[GLLB-SC] WMoTe4 [Cm, #8]: theoretical direct band gap = 1.336 eV
[HSE06@PBE] CdZnSe2 [R3m, #160], (11-20) slab, 16.8 Å thick: theoretical direct band gap = 1.942 eV [measured: bulk CdZnSe2 (alloy, F-43m): band gap 2.1 eV (experimental value quoted from Adachi's 2009 compilation)]
[PBE0@PBE] SnS2 [I-42d]: theoretical direct band gap = 3.541 eV [measured: SnS2 (P-3m1): smallest direct gap 2.88 eV (optical measurement)]
[PBE0@PBE] Ta2O5 [Cmmm], (010) surface, 19.5 Å film: theoretical direct band gap = 4.451 eV [measured: bulk Ta2O5 (Amm2): band gap 4.0 eV (powder, diffuse reflectance)]
[HSE06@PBE] BPC2 [P2221]: theoretical direct band gap = 1.567 eV
[PBE+D3(BJ)] MoW3S8 [R3m, #160], sheet, 1L: theoretical direct band gap = 1.831 eV [measured: Mo0.25W0.75S2 (alloy, P63/mmc): band gap 2.27 eV (1 layer, 300 K, scanning tunnelling spectroscopy)]
[HSE06@PBE] CdZnTe2 [Cm, #8], (010) slab, 8.8 Å thick: theoretical direct band gap = 2.293 eV
[r2SCAN+D3(BJ)] Zn2SeTe [P3m1], (11-20) surface, 8.4 Å film: theoretical direct band gap = 2.410 eV [measured: bulk ZnSe0.5Te0.5 (alloy, F-43m): band gap 2.12 eV]